{"compound": "NbTaTi2Si2Ge2", "space_group": "Pmm2", "method": "BLYP", "calculated electronic band gap [eV]": 0.00}
{"compound": "LuCs3F3Br3", "space_group": "R3m", "system": "at a pressure of 1 GPa", "method": "r2SCAN", "calculated electronic band gap [eV]": 4.95}
{"compound": "AlGaNAs", "space_group": "P-6m2", "system": "at the lattice parameters of GaAlNP", "method": "PBE", "calculated electronic band gap [eV]": 0.00}
{"compound": "w-BAs", "method": "LAK", "calculated electronic band gap [eV]": 1.70, "experiment": "BAs (cubic (zinc blende), F-43m): band gap = 1.82 eV (single crystal, 300 K, UV-visible absorption)"}
{"compound": "AlInSb2", "space_group": "P3m1", "method": "RPBE+D3", "calculated electronic band gap [eV]": 0.56}
{"compound": "alpha-BeCl2", "space_group": "Ibam", "system": "-2% biaxial strain in the (100) plane", "method": "GW (G0W0@PBE)", "calculated electronic band gap [eV]": 9.26}
{"compound": "Sn5MgO6", "space_group": "Cm", "system": "at a pressure of 5 GPa", "method": "PBE0@PBE", "calculated electronic band gap [eV]": 1.28}
{"compound": "ScAlNb2O8", "space_group": "C222", "system": "+2.4% biaxial strain in the (010) plane", "method": "PBEsol", "calculated electronic band gap [eV]": 1.86}
{"compound": "SnCa6GeO2", "space_group": "P4/mmm", "system": "ε_biax = +1.2% in the (001) plane", "method": "HSE06", "calculated electronic band gap [eV]": 0.30}
{"compound": "Ti3ZrO8", "space_group": "C2/m", "system": "at a pressure of 6 GPa", "method": "HSE06", "calculated electronic band gap [eV]": 3.52}
{"compound": "Sc2O2Se", "space_group": "I4/mmm", "method": "GW (G0W0@PBE)", "calculated electronic band gap [eV]": 2.57}
{"compound": "Al3CoPtIr", "space_group": "P4mm", "system": "uniaxial [100] strain of -0.8%", "method": "PBEsol", "calculated electronic band gap [eV]": 0.00}